Cu$_2$CdSiSTe$_3$ (Cm, #8); DFT-PBEsol; hole mass (harmonic mean over directions) 0.165 m_e; shear modulus (Hill average) 24.29 GPa; Young's modulus (Hill average) 64.41 GPa; Poisson's ratio (Hill average) 0.326; longitudinal speed of sound in a polycrystal 4.060 km/s
Cu$_2$MgGeTe$_4$ (I$\bar{4}$, #82); PET-MAD-S 1.6 (machine-learned potential); elastic constant C44 26.51 GPa; Poisson's ratio (Hill average) 0.327; longitudinal speed of sound in a polycrystal 3.705 km/s; transverse speed of sound in a polycrystal 1.878 km/s; elastic Debye temperature 205.2 K
Ca2H3Br (P-3m1); r2SCAN+D3(BJ); mean electronic relative permittivity 4.426; long-wavelength refractive index (mean over directions) 2.104; birefringence (extraordinary less ordinary index) -0.127
Bi2Se3 (R-3c); HISS+SOC; computed band gap 0.60 eV [expt.: Bi2Se3 (trigonal layered, R-3m): band gap 0.2 eV (optical measurement)]
V$_2$CN (P$\bar{6}$m2, #187); DFT-PBEsol; lowest optical phonon at the zone centre (negative if imaginary) 300.9 cm⁻¹
ZnPbSn$_2$P$_3$Sb (P1, #1), +1% biaxial strain in (100), no Poisson relaxation; PET-OMAD-S (machine-learned potential); lowest optical phonon at the zone centre (negative if imaginary) 48.99 cm⁻¹
ZrPt$_2$O$_6$ (P$\bar{3}$1m, #162); DFT-r2SCAN; lowest optical phonon at the zone centre (negative if imaginary) 154.8 cm⁻¹; mean lattice thermal conductivity at 300 K 28.12 W/(m K); lattice thermal conductivity across the c axis at 300 K 32.30 W/(m K); lattice thermal conductivity along the c axis at 300 K 19.76 W/(m K); mean lattice thermal conductivity at 300 K with a single isotope of each element 28.70 W/(m K)
V$_3$NbN$_4$ (I4/mmm, #139); PET-OMAD-S (machine-learned potential); energy of formation -1.15 eV per atom
YSc$_2$GaN$_4$ (Pm, #6); RPA@r2SCAN; energy of formation -1.42 eV per atom
PdPt$_3$ (I4/mmm, #139); DFT-r2SCAN; density 18.94 g/cm³; mean distance to the nearest neighbour 2.775 Å; lattice constant a 3.936 Å; lattice constant c 7.826 Å; mean distance from the Pt site to its 12 nearest neighbours 2.778 Å
LaRuIn$_5$ (P4/mmm, #123); HISS+SOC; volume 23.8 Å³ per atom
VRuPdAu (Pmmm); PET-OMat-S (machine-learned potential); lowest optical phonon at the zone centre (negative if imaginary) -68.86 cm⁻¹
ScNbO$_4$ (C2/m, #12), biaxially strained by +0.8% in the (001) plane; DSH; computed band gap 6.17 eV [expt.: unstrained ScNbO4 (monoclinic wolframite-type, P2/c): band gap 4.8 eV (powder, UV-vis diffuse reflectance)]
Ba2SrPbTe2S2 (P2/m); vdW-DF-cx; computed band gap 2.31 eV
In$_3$BSbAs$_3$ (Amm2, #38); PET-OMat-S (machine-learned potential) (remark: without LO-TO splitting); top optical phonon 490 cm⁻¹
ordered Hf$_{0.75}$Zr$_{0.25}$C (P$\bar{6}$m2, #187); DFT-r2SCAN; resistivity from phonons at 300 K (in the basal plane) 19.39 μΩ cm; resistivity from phonons at 300 K (along c) 12.90 μΩ cm; electron-phonon coupling constant λ 0.279; electrons' mean free path at 300 K 14.70 nm